Computed values

C15 Ru2La was studied in DFT (r2SCAN), where its unit-cell edge length a equals 7.688 Å. In experiments on Ru2La (Fd-3m), a = 7.703 Å (cubic Laves phase). Within revPBE+D3, rock-salt RbF (Fm-3m) is found to have a unit-cell edge length a of 5.751 Å. As measured, it has a = 5.64 Å (298 K). L12 Cu3Pd (Pm-3m) was studied in DFT (r2SCAN), where its unit-cell edge length a equals 3.678 Å. When it is measured, a = 3.65 Å (L1_2). Within HSE06+D3, Ca2Mg5Si8O22(OH)2 (C2/m) is found to have a unit-cell edge length a of 9.743 Å, a lattice parameter b of 17.914 Å, a cell length c of 5.242 Å and a β angle of 104.90 degrees. Within r²SCAN0, potassium lead chloride (P21/c) (remark: it relaxed far from the starting structure) is found to have a unit-cell edge length a of 8.843 Å, a lattice parameter b of 7.994 Å, a cell length c of 12.541 Å and a β angle of 90.06 degrees. zinc-blende beryllium selenide was studied in HSE06+D3, where its unit-cell edge length a equals 5.079 Å. Measurements on it find a = 5.11 Å (zincblende). Within PBE0, B1 yttrium antimonide is found to have a unit-cell edge length a of 6.194 Å. Measurements on it find a = 6.163 Å (rock salt, powder XRD refinement). Within r²SCAN+rVV10, Ba4NaSb3O12 (Im-3m) is found to have a unit-cell edge length a of 8.267 Å. Experimentally, it has a = 8.221 Å (cubic). zinc-blende CdSe (F-43m) was studied in AM05, where its unit-cell edge length a equals 6.104 Å. In experiments on CdSe (F-43m), a = 6.08 Å (zincblende, 300 K). caesium carbonate (P21/c) was studied in optB88-vdW, where its unit-cell edge length a equals 6.151 Å, its lattice parameter b equals 10.355 Å, its cell length c equals 7.880 Å and its β angle equals 97.77 degrees. Within DFT-PBEsol, RbCuZrS3 (Cmcm) is found to have a unit-cell edge length a of 3.716 Å, a lattice parameter b of 14.581 Å and a cell length c of 9.697 Å. Measurements on it find a = 3.76 Å (single crystal, 293 K, single-crystal X-ray diffraction, on the paper's own axes). rock-salt CaTe (Fm-3m) was studied in r²SCAN-L, where its unit-cell edge length a equals 6.357 Å. As measured, CaTe (Fm-3m) has a = 6.35 Å (NaCl type, 298 K).